First-principles data

| Compound | Space group | Case | measured | Method | Remark | Calculated bandgap [eV] |
|---|---|---|---|---|---|---|
| marcasite-type RuSb2 | Pnnm | +1.2% biaxial strain in the (001) plane | unstrained RuSb2 (Pnnm): band gap = 0.3 eV (powder, 300 K, thermal activation of conductivity) | PW91 | doubtful: the gap is so narrow that the bands may be crossed or inverted | 0.04 |